## GeSi3O8 (P-4)
HSE06 results
cell length a: 5.001 Å
c-axis lattice parameter: 7.426 Å
D_calc: 2.547 g/cm^3
nearest-neighbor distance averaged over all atoms: 1.624 Å

## L12 Pt3Fe (Pm-3m)
r2SCAN results
cell length a: 3.889 Å
D_calc: 18.09 g/cm^3
nearest-neighbor distance averaged over all atoms: 2.750 Å
average bond length from Pt to its 12 closest atoms: 2.750 Å
expt.: a = 3.866 Å (isoferroplatinum), density = 18.41 g/cm³ (isoferroplatinum, calculated from X-ray cell)

## NbFe5 (F-43m), at 6 GPa
r2SCAN results
cell length a: 6.691 Å
D_calc: 8.252 g/cm^3
nearest-neighbor distance averaged over all atoms: 2.497 Å
mean radius of the first coordination shell around the iron site: 2.541 Å

## MoP₂ (molybdenum diphosphide) (Cmc2₁)
r2SCAN results
cell length a: 3.162 Å
b-axis length: 11.20 Å
c-axis lattice parameter: 5.000 Å
D_calc: 5.923 g/cm^3
nearest-neighbor distance averaged over all atoms: 2.268 Å
shortest Mo nearest-neighbour distance: 2.482 Å
expt.: a = 3.145, b = 11.184, c = 4.984 Å (X-ray powder diffraction, on the paper's own axes)

## GaIr₂Ta (P4/mmm)
PBEsol results
cell length a: 2.881 Å
c-axis lattice parameter: 7.056 Å
D_calc: 18.00 g/cm^3
nearest-neighbor distance averaged over all atoms: 2.656 Å

## BiSbO₃ (Pna2₁), -1.5% [100] uniaxial strain
r2SCAN results
cell length a: 5.459 Å
b-axis length: 12.66 Å
c-axis lattice parameter: 5.098 Å
D_calc: 7.138 g/cm^3
nearest-neighbor distance averaged over all atoms: 2.016 Å
shortest Sb nearest-neighbour distance: 1.957 Å

## AlTiO₃ (R-3), (0001) plane strained biaxially by -0.5%
r2SCAN results
cell length a: 4.870 Å
c-axis lattice parameter: 13.81 Å
D_calc: 4.314 g/cm^3
nearest-neighbor distance averaged over all atoms: 1.881 Å
shortest O nearest-neighbour distance: 1.850 Å
distance from oxygen to the furthest atom in its first coordination sphere: 2.101 Å

## Nb₄B₂SnAs (P-6m2)
r2SCAN results
cell length a: 3.349 Å
c-axis lattice parameter: 12.92 Å
D_calc: 7.764 g/cm^3
nearest-neighbor distance averaged over all atoms: 2.407 Å